First-principles data

| formula | space group | case | measured | method | remark | result |
|---|---|---|---|---|---|---|
| K3Cl2Br | No. 164 | - | - | LDA (VWN) | - | theoretical Eg 4.1 eV |
| intermetallic Hf4Ta3 | No. 44 | - | - | DFT (LDA) | - | ΔEf 0.2 eV per atom |
| Au | Fm-3m | - | density 19.32 g/cm³ (ccp, 293 K), a = 4.079 Å (298 K) | DFT-PBE | - | density 18.23 g/cc; mean nearest-neighbour distance 2.939 Å; lattice constant a 4.156 Å; mean bond length between the Au site and its 12 nearest neighbours 2.939 Å |
| ordered Ta0.5Nb0.5N | No. 156 | at 10 GPa | - | DFT-r2SCAN | - | average DOS within approximately ±0.4 eV of the Fermi level 0.262 states/eV per atom |
| ScGe2SbTe5 | P3m1 | - | - | rev-vdW-DF2 | - | ΔEf -0.4 eV per atom |
| ordered W0.25Mo0.75S1.25Se0.75 | No. 6 | uniaxial strain ε = +2% along [010] | - | PET-OMat-S+D3(BJ) (machine-learned potential) | - | average volume per atom 19 Å3/atom |
| beta-Fe2PO5 | No. 141 | at 2.5 GPa | Fe2PO5 (I41/amd) at ambient pressure: volume 11.13 Å³/atom (17 K, diffraction) | SevenNet-l3i5 (machine-learned potential) | - | average volume per atom 11 Å3/atom |
| rhombohedral AlBiO3 | No. 161 | - | - | SCAN | - | harmonic average of the effective mass of holes over crystal directions 1.562 m_0 |
| hexagonal cadmium telluride | - | -1% isotropic strain within the (0001) plane | unstrained CdTe (F-43m): volume 34.01 Å³/atom (diffraction) | DFT-PBEsol | - | average volume per atom 34 Å3/atom |
| ordered PbS0.25Te0.75 | No. 6 | - | - | DFT-PBEsol | doubtful | harmonic average of the effective mass of holes over crystal directions 0.141 m_0 |
| K3SbCl6 | No. 225 | - | - | DFT-r2SCAN | - | density 2.190 g/cc; mean nearest-neighbour distance 2.920 Å; lattice constant a 11.11 Å; mean bond length between the Sb site and its 6 nearest neighbours 2.631 Å |
| In3Al2As5 | R3m | +1% biaxial strain in the (0001) plane | - | GFN1-xTB (tight binding) | - | average volume per atom 25 Å3/atom |
| AgBaLaTeO6 | No. 216 | - | - | SevenNet-l3i5 (machine-learned potential) | - | ΔEf -1.8 eV per atom |
| CsRbTeI6 | No. 216 | uniaxial strain ε = +4.5% along [001] | - | SCAN | - | CBM effective mass 0.26 m_0 |
| tin copper oxide (Sn3CuO4) | No. 99 | - | - | MACE-MPA-0 (machine-learned potential) | doubtful: it includes the strain energy of another functional's geometry | ΔEf -1.2 eV per atom |
| akimotoite (magnesium metasilicate) | - | uniaxial strain ε = -2% along [0001] | unstrained MgSiO3 (enstatite, Pbca): band gap 8.8 eV (300 K, normal-incidence specular reflectance) | HSE06@PBE | - | theoretical Eg 8.1 eV |